Within r²SCAN+D4, a (10-11)-oriented Sb2SrZn2 surface (space group #164) (10.4 Å thick layer) is found to have an ionization energy of 4.3 eV. Within LDA, a (0001)-oriented rhombohedral Sb surface (14.7 Å thick layer) is found to have a work function of 4.5 eV. In the lab, Sb (rhombohedral, R-3m) shows a work function of 4.6 eV. Within PBEsol, a (11-20)-oriented AlCoRh surface (space group #156) (6.7 Å thick layer) is found to have a mean distance to the nearest neighbour of 2.430 Å, a distance between the film's outermost nuclei of 5.588 Å and a shortest distance between two atoms of 2.346 Å. A substitutional Au impurity in Pt (1 out of 27) was studied in PBE (remark: doubtful), where its density of states within about 0.4 eV of the Fermi level equals 1.443 states/eV per atom. a (010)-oriented marcasite-type RuSb2 surface (16.7 Å thick layer) was studied in PBEsol, where its work function equals 4.7 eV. Within PBE, AlGa (space group #166) is found to have a volume of 18 Å³/atom. Within PET-OMAD-S+D3(BJ) (machine-learned potential), In4S2SeTe (space group #8) is found to have a bulk modulus of 31 GPa. Within PBE+U, InCr3O4Cl4 (space group Fmm2) is found to have a net moment of 0.8 μB/atom. Within PBE+D3(BJ), rhombohedral Sb2Se3 (space group R-3m) is found to have a lattice constant a of 4.024 Å and a lattice constant c of 28.06 Å. Experiment gives Sb2Se3 (R-3m) a = 4.02 Å (film, 15 nm, RHEED). Neutral P on the As site (site 8 of 8) in As4P (space group #8) (P-rich environment, 30 atoms per supercell) was studied in PET-OMat-S (machine-learned potential) (remark: doubtful: it includes the strain energy of another functional's geometry), where its defect formation energy equals 0.1 eV. a (001)-oriented rock-salt BaS surface (space group #225) (19.3 Å thick layer) was studied in HSE06@PBE, where its calculated smallest direct gap equals 2.992 eV. In the lab, bulk BaS (NaCl structure, Fm-3m) shows a smallest direct gap of 3.94 eV (2 K, at X). CdSe2Zn (space group #31) was studied in PBE, where its lattice constant a equals 4.198 Å, its lattice constant b equals 8.464 Å, its lattice constant c equals 5.956 Å, its density equals 5.268 g/cm³, its mean distance to the nearest neighbour equals 2.527 Å and its mean distance from Zn to its 4 nearest neighbours equals 2.501 Å. Within r²SCAN+SOC, a (110)-oriented LaTh3Zn2 surface (space group #42) (4.8 Å thick layer) is found to have a calculated band gap of 0.0 eV. Sn incorporated on the Al sublattice in AlSb (space group #119) (6.25% Sn doping, -1.5% biaxial strain in the (001) plane) was studied in LDA (remark: doubtful), where its lattice constant c equals 6.291 Å. Within PBEsol, neutral interstitial O in Ir3Mo (space group #221) (supercell size: 32 atoms) is found to have a largest shift of a host atom of 0.206 Å. a (111)-oriented bcc Fe surface (space group #229) (6.5 Å thick layer) was studied in LDA, where its work function equals 3.9 eV. When it is measured, the work function is 4.81 eV (bcc, single crystal, (111) face, photoemission).